Simulation summary

formula & space group & system & functional & volume [Å³ per atom] & experimental value \\
\hline
La-Zn-Sn compound La3Zn2Sn2 & Immm & - & r2SCAN meta-GGA & 28.7 & - \\
Ta-Ni compound Ta7Ni & I4/mmm & - & DFT-LDA & 16.3 & - \\
SC16 GaAs & Pa-3 & - & GFN1-xTB (tight binding) & 22.1 & GaAs (F-43m): volume 22.59 Å³/atom (diffraction) \\
strontium tantalum oxide SrTa2O6 & P4/mmm & - & r2SCAN meta-GGA & 13.8 & SrTa2O6 (Pnma): volume 13.12 Å³/atom (diffraction) \\
SrZnO2 & R-3m & - & DFT (PBEsol) & 18.6 & SrZnO2 (Pnma): volume 13.90 Å³/atom (diffraction) \\
Ga4B4As6BiSb & Pm & - & PET-OMAD-S (machine-learned potential) & 19.4 & - \\
Ti2AlC MAX phase & P63/mmc & [0001] axis strained uniaxially by +1% & HSE06 hybrid DFT & 13.8 & - \\
ordered Sc0.25Ga0.25Al0.5N & C2/m & - & r2SCAN meta-GGA & 9.4 & - \\
yttrium silver selenide YAgSe2 & C2/m & biaxial ε_∥ = -3%, (100) plane & DFT (PBEsol) & 23.8 & - \\
cesium rubidium palladium selenide CsRbPdSe2 & C2/m & C2/m ordering, 71% unlike pairs & PET-OMat-S (machine-learned potential) & 32.1 & - \\
cadmium zinc selenide CdZn6Se7 & R3m & - & r2SCAN+D3(BJ) & 23.2 & - \\
strontium silver arsenide SrAgAs & Immm & - & HSE06 hybrid DFT & 25.5 & SrAgAs (P63/mmc): volume 24.55 Å³/atom (diffraction) \\
Cr2S3Se & P3m1 & +0.5% biaxial strain in the (0001) plane & optB88-vdW & 17.4 & - \\
rubidium gallium hafnium oxide RbGaHf2O6 & P4/mmm & - & MACE-MPA-0 (machine-learned potential) & 14.8 & - \\
indium aluminum phosphide In2AlP3 & I4/mmm & - & DFT (PBEsol) & 19.0 & - \\
Co-Ni-Cu compound Co2NiCu & P21/m & - & EAM (force field) & 11.2 & - \\